Computed values

Task: estimate the DFT-HSE06 result for zinc tantalate (C2).
Answer: volume 12.5 Å³/atom
When ZnTa2O6 (Pbcn) is measured, the volume is 11.32 Å³/atom (diffraction).

Q: What does DFT-PBEsol give for BeCd$_{3}$S$_{4}$ (P$\bar{4}$3m) (cell parameters taken from BeZn$_{3}$S$_{4}$)?
A: The calculated band gap is 2.17 eV.

Q: What does PBEsol+DMFT give for AlAuMnRu (F$\bar{4}$3m)?
A: The largest lasting moment of a d shell in the paramagnet is 3.683 μB and the largest instantaneous moment of a d shell is 3.814 μB.

Q: What does DFT-r2SCAN give for BrF$_{2}$Rb (P6$_{3}$/mmc) (+1.5% shear deformation between [0001] and [1$\bar{1}$00])?
A: The calculated smallest direct gap is 3.404 eV.